Crystal & Symmetry & Case & Functional & Remark & Result & measured \\
\hline
MgMn$_5$SSe$_5$ & Cm, no. 8 & - & r2SCAN meta-GGA & not the ground state & maximum local spin moment 4.607 Bohr magnetons & - \\
MnTiF$_6$ & R$\bar{3}$, no. 148 & - & AM05 & - & maximum local spin moment 4.555 Bohr magnetons & - \\
ZrVSe$_2$Te$_2$ & P2/m, no. 10 & on the lattice of ZrHfSe2Te2 & M06-SX & - & maximum local spin moment 2.050 Bohr magnetons & - \\
PbMn$_2$I$_6$ & C2/m, no. 12 & - & TASK & - & maximum local spin moment 4.605 Bohr magnetons & - \\
CaMnCr$_4$Se$_8$ & F$\bar{4}$3m, no. 216 & -0.5% uniaxial strain along [111] & HISS & - & maximum local spin moment 4.607 Bohr magnetons; strain-induced change in total energy 0.139 meV per atom; σ (uniaxial, tension positive) -0.385 GPa & - \\
CaInVF$_6$ & P312, no. 149 & -2.25% uniaxial strain along [0001] & WC & - & maximum local spin moment 1.809 Bohr magnetons & - \\
RbCrF6 & R-3 & - & HSEsol & - & maximum local spin moment 0.886 Bohr magnetons & - \\
Mn$_2$CoAl & F$\bar{4}$3m, no. 216 & +3% biaxial strain in the (110) plane, other dimensions held & rev-vdW-DF2 & - & maximum local spin moment 3.272 Bohr magnetons & - \\
BiCrO$_3$ & R3c, no. 161 & - & LAK & - & maximum local spin moment 2.794 Bohr magnetons & BiCrO3 (monoclinic distorted perovskite, C2/c): ordered moment = 2.55 μB (powder, for Cr, neutron diffraction) \\
Mg2NiO3 & P-3m1 & - & r2SCAN meta-GGA & - & maximum local spin moment 1.667 Bohr magnetons & - \\
CrGaNb$_2$O$_8$ & C2/m, no. 12 & - & B3PW91 & - & maximum local spin moment 2.844 Bohr magnetons & - \\
Mg$_3$FeO$_4$ & Pm$\bar{3}$m, no. 221 & - & mBEEF & not the ground state & maximum local spin moment 3.528 Bohr magnetons & - \\
YFe$_2$GeSi & I4mm, no. 107 & +0.75% biaxial strain in the (001) plane & r2SCAN+SOC & doubtful: the cells may be in different spin or electronic states, so their differences needn't come from the stated change & maximum local spin moment 0.830 Bohr magnetons; maximum magnitude of the site-projected orbital moment 0.015 Bohr magnetons & - \\
Ca2LaRuO6 & P-1 & on the lattice of Ba2LaRuO6 & DFT (PBEsol) & - & maximum local spin moment 1.732 Bohr magnetons & - \\
FrIrF$_6$ & R$\bar{3}$, no. 148 & - & r2SCAN meta-GGA & - & maximum local spin moment 1.071 Bohr magnetons & - \\
Cs$_3$CuF$_6$ & P$\bar{1}$, no. 2 & at 4 GPa & r2SCAN meta-GGA & - & maximum local spin moment 1.227 Bohr magnetons & - \\
Ba$_2$RuInO$_6$ & Fm$\bar{3}$m, no. 225 & +1.5% biaxial strain in the (111) plane, other dimensions held & DFT (PBEsol) & not the ground state & maximum local spin moment 1.631 Bohr magnetons; strain-induced change in total energy 6.574 meV per atom; average in-plane stress (tensile positive) 4.960 GPa & - \\
CaMnSn & P4/nmm, no. 129 & - & optPBE-vdW & - & maximum local spin moment 3.575 Bohr magnetons & - \\
Fr$_2$MoAuI$_6$ & Fm$\bar{3}$m, no. 225 & - & DFT (PBEsol) & - & maximum local spin moment 2.390 Bohr magnetons & - \\
FePSe & Pmn2$_1$, no. 31 & - & HISS & doubtful: it relaxed to a cell whose proportions differ from the given one's by over 8% & maximum local spin moment 1.235 Bohr magnetons & - \\
Cu2MnSiSe4 & I-42m & +1.6% biaxial strain in the (001) plane & DFT-LDA & - & maximum local spin moment 4.098 Bohr magnetons & - \\
RuBr$_3$ & C2/m, no. 12 & - & WC & - & maximum local spin moment 0.697 Bohr magnetons & RuBr3 (BiI3-type honeycomb, R-3): ordered moment = 0.74 μB (for Ru, 3 K, neutron powder diffraction) \\
AgNi$_2$AlO$_4$ & I$\bar{4}$2m, no. 121 & +2.4% biaxial strain in the (110) plane & r2SCAN+rVV10 & - & maximum local spin moment 1.627 Bohr magnetons; strain-induced change in total energy -48.04 meV per atom; average in-plane stress (tensile positive) -1.053 GPa & - \\
RbIrF$_6$ & R$\bar{3}$m, no. 166 & - & HSEsol & - & maximum local spin moment 1.106 Bohr magnetons & - \\
MgV$_2$Br$_6$ & C2/m, no. 12 & on the lattice of MgV2Cl6 & HSE06+D3(BJ) & - & maximum local spin moment 2.651 Bohr magnetons & - \\
H4CrO2Br2 & C2/m & - & HLE16 & - & maximum local spin moment 3.965 Bohr magnetons & - \\
pyrochlore Lu$_2$V$_2$O$_7$ & Fd$\bar{3}$m, no. 227 & - & HSE06 hybrid DFT & - & maximum local spin moment 0.880 Bohr magnetons & ordered moment = 0.97 μB (powder, for V, 5 K, SQUID saturation moment per V) \\
GdScO$_3$ & Pnma, no. 62 & - & BEEF-vdW & - & maximum local spin moment 6.759 Bohr magnetons & - \\
NaFeI4 & I-4 & - & TASK & - & maximum local spin moment 3.858 Bohr magnetons & - \\
MnGa$_2$O$_4$ & I$\bar{4}$, no. 82 & - & DFT (PBEsol) & doubtful: two programs disagree under PBEsol & maximum local spin moment 4.090 Bohr magnetons & MnGa2O4 (spinel, Fd-3m): ordered moment = 3.6 μB (for Mn, Mn2+ on tetrahedral A sites, neutron diffraction) \\
MnGa2Se4 & I-4 & - & mBJ & - & maximum local spin moment 4.255 Bohr magnetons & ordered moment = 4.8 μB (for Mn, neutron powder diffraction at 4.2 and 3 K) \\
NiSnO$_3$ & R3c, no. 161 & - & r2SCAN meta-GGA & not the ground state & maximum local spin moment 1.680 Bohr magnetons & - \\